Calculated properties

Crystal & Symmetry & Theory & Cell volume per atom [A^3/atom] & lab value \\
\hline
Sc$_{3}$GaO$_{6}$ & R$\bar{3}$, #148 & r²SCANh & 11 & - \\
zircon-type DyVO$_{4}$ & - & r²SCAN+rVV10 & 13 & volume = 13.34 Å³/atom (diffraction) \\
Dy$_{3}$GaS$_{6}$ & Cmc2$_{1}$, #36 & r²SCAN & 23 & - \\
YSbSe$_{3}$ & P2$_{1}$/m, #11 & r²SCAN+rVV10 & 28 & - \\
Nd3InC & Pm-3m & r²SCAN+rVV10 & 27 & volume = 26.01 Å³/atom (diffraction) \\
YRuCu & Pnma & r²SCAN & 18 & - \\
In$_{2}$GaAs$_{3}$ & I$\bar{4}$m2, #119 & r²SCAN+rVV10 & 26 & - \\
ScZrBi & I4/mmm, #139 & r²SCAN+rVV10 & 24 & - \\
ScTi$_{4}$N$_{4}$ & I4/m, #87 & r²SCAN & 11 & - \\
Zr$_{3}$B$_{4}$ & Immm, #71 & r²SCAN & 12 & - \\
YTaO4 & I41/amd & r²SCAN+rVV10 & 14 & YTaO4 (P2/c): volume = 12.21 Å³/atom (diffraction) \\
CeBN & Cmcm, #63 & r²SCAN & 13 & - \\
PaC & Fm$\bar{3}$m, #225 & GGA-PBEsol & 16 & - \\
wurtzite GaBi & - & HSE06+D3 & 30 & - \\
KNa2GaO3 & Pnma & r²SCANh & 14 & - \\
BaCeN$_{2}$ & P6$_{3}$/mmc, #194 & r²SCAN+rVV10 & 18 & - \\